| formula | space group | case | measured | method | result |
|---|---|---|---|---|---|
| rock-salt NaBr | - | [110] axis strained uniaxially by +1% | unstrained NaBr (Fm-3m): band gap = 7.1 eV | DFT-r2SCAN | calculated smallest direct gap 4.981 eV |
| CdRhNiPb intermetallic | F-43m | - | - | DFT-r2SCAN | density 12.02 g/cm³; mean distance to the nearest neighbour 2.785 Å; lattice constant a 6.431 Å; mean distance from the Pb site to its 8 nearest neighbours 2.785 Å |